Calculated properties

InB3P4 in R3m, at 3 GPa; PET-OMat-S (machine-learned potential); mean atomic volume 14.3 Å3/atom
CaFe2TiO6 (calcium iron titanium oxide) in R3; MACE-MPA-0 (machine-learned potential); Voigt–Reuss–Hill shear modulus 60.17 GPa; Hill Young's modulus EH 159.9 GPa; elastic stiffness constant C11 258.8 GPa; elastic stiffness constant C12 134.5 GPa; elastic stiffness constant C13 96.42 GPa; elastic stiffness constant C33 235.1 GPa
ordered Si0.5Ge0.4Sn0.1 in R3m, at 1 GPa; r²SCAN; density of states within about 0.2 eV of the Fermi energy 0.071 states/eV per atom
FeAg intermetallic in P4/mmm, on the lattice of FePt; EAM (force field) (remark: without LO-TO splitting); highest optical phonon frequency at Γ 291 cm⁻¹
ordered CuGa0.5Al0.5Se2 in I-4; LDA; harmonic average of the effective mass of holes over crystal directions 0.163 mₑ
Sc3NbN4 in Pm-3m, on the lattice of HfSc3N4; GGA-PBEsol; calculated electronic band gap 0.00 eV
MgHgO2 in P3m1; rSCAN; mean atomic volume 14.4 Å3/atom
ordered W0.25Mo0.75S0.75Se1.25 in P3m1, +3% biaxial strain in the (0001) plane; PBE+D3(BJ); a 3.326 Å; c lattice constant 24.70 Å; ρ 6.754 g/cm3; mean NN distance 2.489 Å; shortest bond length from Se to its first coordination sphere 2.536 Å; maximum first-shell Se–neighbour separation r_max 2.554 Å
ordered Ge0.3Si0.7 in Imm2, +1.6% biaxial strain in the (001) plane; GGA-PBEsol; calculated electronic band gap 0.16 eV; vs observed: Ge0.3Si0.7 (alloy, amorphous): optical gap = 1.55 eV (film, hydrogenated (a-Si1-xGex:H), glow discharge)
ordered In0.75Ga0.25P in P-4m2, -1.6% biaxial strain in the (001) plane; MACE-MPA-0+D3(BJ) (machine-learned potential); mean atomic volume 24.1 Å3/atom
CsCl-type PdMg in Pm-3m, +1% uniaxial strain along [001]; GGA-PBEsol (remark: doubtful); average Fermi velocity 6.129 10⁵ m/s
GaBP2 in P3m1, +2% biaxial strain in the (0001) plane; SevenNet-0 (machine-learned potential); lowest zone-center optical phonon frequency (negative if imaginary) 135.8 cm⁻¹
HgPbSeTe in P3m1; LDA (remark: doubtful: it includes the strain energy of another functional's geometry); ΔHf -0.10 eV per atom
CeBaNaAsO6 in F-43m, -3% biaxial strain in the (001) plane; GGA-PBEsol; lowest zone-center optical phonon frequency (negative if imaginary) -114.2 cm⁻¹; ⟨ε∞⟩ 4.944; directionally averaged long-wavelength refractive index 2.223
WTaS2Se2, sheet, -0.8% uniaxial strain in its plane, at right angles to a shortest lattice vector; GGA-PBE; density of states within about 0.2 eV of the Fermi energy 0.446 states/eV per atom; E_strain 0.799 meV/atom; uniaxial stress (tension positive) -0.908 N/m
VTe2, sheet; CHGNet 0.3.0 (machine-learned potential); lowest zone-center optical phonon frequency (negative if imaginary) 64.33 cm⁻¹
γ-In2S3 in P-3m1, -1% biaxial strain in the (0001) plane; GW (G0W0 from LDA); calculated lowest direct band-gap energy E_dir 1.813 eV; vs observed: unstrained In2S3 (β, tetragonal, spinel type, I41/amd): smallest direct gap = 2.03 eV
Mn2Bi2O3Se2 in I4/mmm; GGA-PBE (remark: not the ground state); a 4.026 Å; c lattice constant 19.38 Å; ρ 7.759 g/cm3; mean NN distance 2.333 Å; shortest bond length from Bi to its first coordination sphere 2.364 Å; maximum first-shell Bi–neighbour separation r_max 2.364 Å
CsCl-type ZrCu; PET-OMat-S (machine-learned potential); ΔHf -0.12 eV per atom
delta′-NbN; GGA-PBE; density of states within about 0.2 eV of the Fermi energy 0.198 states/eV per atom
ZrSnTe4 (zirconium tin telluride), sheet, +1% biaxial strain in its plane; GGA-PBE; E_strain 1.167 meV/atom; mean normal membrane stress (tension positive) 0.499 N/m
zinc-blende BP; LDA; static dielectric constant κ 9.3; vs observed: static permittivity = 11
NaMg4LaAs4 in P2/m; BLYP+D3; ΔHf -1.11 eV per atom
Co3Au3Sn2 intermetallic in R3m, at 6 GPa; LDA; a 4.061 Å; c lattice constant 26.18 Å; ρ 13.39 g/cm3; mean NN distance 2.524 Å; shortest bond length from Sn to its first coordination sphere 2.506 Å; maximum first-shell Sn–neighbour separation r_max 2.958 Å
MgSr2B2S6 in C2/m; SevenNet-l3i5 (machine-learned potential); ΔHf -1.24 eV per atom
Pd6Ge2Si in P-6; GGA-PBE; ΔHf -0.57 eV per atom
Co3Zn2O8 (cobalt zinc oxide) in P63mc, -1% biaxial strain in the (0001) plane; r²SCAN; a 5.589 Å; c lattice constant 9.330 Å; ρ 5.731 g/cm3; mean NN distance 1.865 Å; shortest bond length from Co to its first coordination sphere 1.812 Å; maximum first-shell Co–neighbour separation r_max 1.917 Å
Cu2ScGaO4 in P-3m1; GGA-PBE; lowest zone-center optical phonon frequency (negative if imaginary) 52.38 cm⁻¹
CuF (copper fluoride) in F-43m; WC; density of states within about 0.2 eV of the Fermi energy 1.341 states/eV per atom; average Fermi velocity 0.912 10⁵ m/s
ordered In0.75Ga0.25Se0.75S0.25 in P3m1, +1.6% biaxial strain in the (0001) plane, other dimensions held; PET-OMAD-S+D3(BJ) (machine-learned potential) (remark: without LO-TO splitting); highest optical phonon frequency at Γ 275 cm⁻¹
Ba2ZrSnO6 (barium zirconium tin oxide) in P4/mmm, +2.4% biaxial strain in the (110) plane; r2SCAN+rVV10; calculated lowest direct band-gap energy E_dir 3.910 eV; vs observed: unstrained BaZr0.5Sn0.5O3 (alloy, Pm-3m): band gap = 4.2 eV (UV-vis diffuse reflectance at room temperature)
ordered Hf0.5Zr0.5Si0.5Ge0.5O4 in I-4, +2.25% shear strain between [110] and [001]; GGA-PBE; mean NN distance 1.798 Å; shortest bond length from Ge to its first coordination sphere 1.786 Å; maximum first-shell Ge–neighbour separation r_max 1.788 Å